{"formula": "ordered Ga0.75Al0.25P0.875As0.125", "sg": "P3m1", "case": "neutral phosphorus-on-gallium antisite defect (site 2 of 6), supercell size: 48 atoms, reference: pure elements", "xc": "MACE-MPA-0 (machine-learned potential)", "defect formation energy [eV]": 2.13}
{"formula": "GaSe", "sg": "P6_3/mmc", "case": "(10-10)-oriented surface, film thickness 9.8 Å", "xc": "PET-MAD-S 1.6 (machine-learned potential)", "surface energy per unit area [J/m²]": 0.25}
{"formula": "ordered Ga0.25Al0.75N", "sg": "Pm", "case": "carbon-on-nitrogen substitution (site 1 of 4), 1 of 16 replaced", "observed": "Ga0.25Al0.75N (alloy, wurtzite, P63mc): band gap = 5.25 eV (film, 300 K, deep-UV photoluminescence)", "xc": "HSE06@PBE", "calculated width of the largest electronic gap close to EF [eV]": 2.981, "calculated HOMO-LUMO energy gap ΔEHL [eV]": 1.218, "M_tot per cell [μ_B]": 1, "maximum local spin moment [μ_B]": 0.179}
{"formula": "wurtzite CdSe", "sg": "P63mc", "case": "(10-10) surface, 11.4 Å film", "observed": "CdSe (P63mc): ionisation energy = 6.62 eV (photoemission)", "xc": "HSE06@PBE", "E_vac − E_VBM [eV]": 6.27}
{"formula": "ZrTaIr2Si2", "sg": "Pmn2_1", "case": "(100)-oriented surface, film thickness 3.9 Å", "xc": "GGA-PBE", "DOS within ~0.2 eV of EF [states/eV per atom]": 0.705}
{"formula": "InAl2P2As", "sg": "P3m1", "case": "neutral arsenic-on-aluminum antisite defect (next to 3 As and 1 P), supercell size: 54 atoms, reference: pure elements", "xc": "PET-OMat-S+D3(BJ) (machine-learned potential)", "defect formation energy [eV]": 2.18}
{"formula": "Al2TeSe", "case": "neutral Te vacancy in a sheet, 36-atom cell", "xc": "LDA", "remark": "doubtful", "E_vac − E_VBM [eV]": 5.47}
{"formula": "Cs2PtCl3Br3", "sg": "R3m", "xc": "GGA-PBE", "⟨ε∞⟩": 3.184}
{"formula": "ordered Cd0.5Zn0.5As2", "sg": "F222", "case": "tellurium-on-arsenic substitution, 1 of 16 replaced", "xc": "r²SCAN", "cell length a [Å]": 4.633, "lattice parameter b [Å]": 10.88, "c-axis lattice parameter [Å]": 11.40, "avg. dopant–NN distance (4 neighbors) [Å]": 2.786, "atomic volume change ΔΩ/Ω0 [%]": 2.367}
{"formula": "MnNiAlSi", "sg": "F-43m", "xc": "GGA-PBE", "single-crystal elastic constant C12 [GPa]": 151.1, "single-crystal elastic constant C44 [GPa]": 114.7, "maximum local spin moment [μ_B]": 0.187, "Poisson's ratio (Voigt–Reuss–Hill average)": 0.301, "vL (polycrystal) [km s⁻¹]": 7.071, "shear sound speed (polycrystalline) [km s⁻¹]": 3.775}
{"formula": "chalcopyrite LiGaSe2", "xc": "MS2", "electron effective mass m* [m0]": 0.28}
{"formula": "TaW2Si6", "sg": "C2/m", "case": "neutral tungsten-site vacancy, supercell size: 27 atoms, reference: pure elements", "xc": "rev-vdW-DF2", "remark": "doubtful: it includes the strain energy of another functional's geometry", "defect formation energy [eV]": 3.26}
{"formula": "InGaAlN3", "sg": "P2_1", "xc": "GGA-PBEsol", "calculated bandgap [eV]": 1.67}
{"formula": "ordered Hf0.75Ti0.25S2", "sg": "P2/m", "xc": "r²SCAN+D3(BJ)", "remark": "doubtful", "electron effective mass m* [m0]": 0.71}
{"formula": "MgCd2O3", "sg": "P3m1", "case": "(11-20) surface, 5.1 Å film", "xc": "MACE-MPA-0 (machine-learned potential)", "surface energy per unit area [J/m²]": 0.84}
{"formula": "ordered CdS0.2Te0.8", "sg": "Imm2", "xc": "revTPSS", "remark": "doubtful: it includes the strain energy of another functional's geometry", "formation energy per atom [eV/atom]": -0.38}